- SrFeCO2 (P4/mmm), (100) plane strained biaxially by +2.4%: GGA-PBEsol volume 12 Å³/atom
- fcc ruthenium: GGA-PBEsol volume 13 Å³/atom; vs expt.: Ru (P63/mmc): volume 13.55 Å³/atom (diffraction)
- K2BiSbS4 (C2/m): GGA-PBEsol volume 26 Å³/atom
- ScInSi2O7 (C2), under uniaxial strain of +3% in the [010] direction: LDA volume 12 Å³/atom
- ordered Ge0.375Si0.625 (P3m1): PET-OMAD-S (machine-learned potential) volume 21 Å³/atom
- Li2TaNbO6 (C2), (001) plane strained biaxially by -4.5%: GGA-PBE volume 11 Å³/atom
- CaCdAsI (Pmm2): PET-MAD-S 1.6 (machine-learned potential) volume 38 Å³/atom
- TaCu (C2/m): MACE-MPA-0 (machine-learned potential) volume 15 Å³/atom
- Ge5SiN8 (F-43m): revPBE volume 10 Å³/atom
- ordered Ga1.5Al0.5O3 (Cm), under uniaxial strain of +1% in the [001] direction: GFN1-xTB (tight binding) volume 11 Å³/atom
- LaAlO3 (Imma): GGA-PBEsol volume 11 Å³/atom; vs expt.: LaAlO3 (Pm-3m): volume 11.08 Å³/atom (diffraction)
- Mg4MnO5 (I4/mmm), (001) plane strained biaxially by -2%: rigid-ion Morse (force field) volume 10 Å³/atom
- PtIr (R-3m): GGA-PBEsol volume 15 Å³/atom
- ordered Ga0.25Al0.75As (Amm2), under uniaxial strain of -1.5% in the [100] direction: CHGNet 0.3.0 (machine-learned potential) volume 24 Å³/atom
- HfTiVN3 (C2): PET-OMat-S (machine-learned potential) volume 10 Å³/atom
- cubic perovskite SrTaO3 (Pm-3m): BLYP volume 14 Å³/atom
- GaAlAsSb (R3m): GGA-PBE volume 27 Å³/atom
- ScInAlN3 (P3m1), (0001) plane strained biaxially by -1%: GGA-PBEsol volume 11 Å³/atom
- In2GaTe2Se (Immm), at 3 GPa: r²SCAN volume 26 Å³/atom
- Sn5S2SeTe2 (I4mm), under 6 GPa pressure: GGA-PBE volume 26 Å³/atom
- Cu2Nb4O11 (C2/m): GGA-PBEsol volume 14 Å³/atom
- dolomite-type CaB2SnO6, under 12 GPa pressure: GGA-PBE volume 10 Å³/atom; vs expt.: CaB2SnO6 (R-3) at ambient pressure: volume 10.96 Å³/atom (diffraction)
- Hf2NbO6 (P-3m1), (0001) plane strained biaxially by +1.5%: r²SCAN volume 11 Å³/atom
- Li2ClI (P3m1): GGA-PBEsol volume 26 Å³/atom
- beta-cobalt aluminide: r²SCAN volume 11 Å³/atom
- hcp silver (P6_3/mmc): GGA-PBEsol volume 17 Å³/atom; vs expt.: volume 17.81 Å³/atom (diffraction)
- PbAlS2F (P4/mmm): GGA-PBEsol volume 17 Å³/atom
- Al3PAsSb (P3m1): LDA volume 24 Å³/atom
- SrPdO2 (P4/mmm), (100) plane strained biaxially by -1%: PET-MAD-S 1.6 (machine-learned potential) volume 14 Å³/atom
- GeSi2O6 (C2): GGA-PBEsol volume 13 Å³/atom
- Ta3Nb3C2As4 (P-3m1): rSCAN volume 15 Å³/atom
- niobium disulfide (P6_3mc): LDA volume 18 Å³/atom